Calculated properties

* Cu₄TeSe₅ (Pmmn), Sb_Se defect (next to 4 Cu), 1 in 20: WC (remark: doubtful: it includes the strain energy of another functional's geometry) ΔE_sub 0.94 eV
* SnIn₂ (C2/m), (100)-oriented surface, 10.0 Å film: MS-B86bl E_vac − EF 3.72 eV
* VSe₅ (Cmcm), ultrathin sheet, 2 layers: LDA spin polarization near the Fermi level 65.28 %, largest atomic spin magnetic moment 1.006 Bohr magnetons
* Sc₃Y₅ (P4mm), Scᵢ (q = 0) defect, 32-atom cell: HSE06 average DOS within approximately ±0.4 eV of the Fermi level 1.280 states/eV per atom
* Zn₃Cd₂Mg₃O₈ (P3m1), V_Zn (q = 0) defect (site 2 of 3), 48-atom cell: PBEsol+D3(BJ) (remark: doubtful: the moment doesn't fit the electron count, so bands are partly filled on this k-mesh) net spin magnetisation per cell 1.62 Bohr magnetons, largest atomic spin magnetic moment 0.372 Bohr magnetons
* PtS₂ (R3̄m): HSE06+D3 cell volume per atom 19.3 A^3/atom [lab value: PtS2 (P-3m1): volume = 18.26 Å³/atom (diffraction)]
* CrTa2NbC4 (R3m), W substituting for Nb, 1 in 4: LDA (remark: doubtful: it includes the strain energy of another functional's geometry) ΔE_sub 1.44 eV
* Nb6FeAs2 (P31m), neutral Nb vacancy (12-fold site), 27-atom cell: rMGGAC average DOS within approximately ±0.4 eV of the Fermi level 0.611 states/eV per atom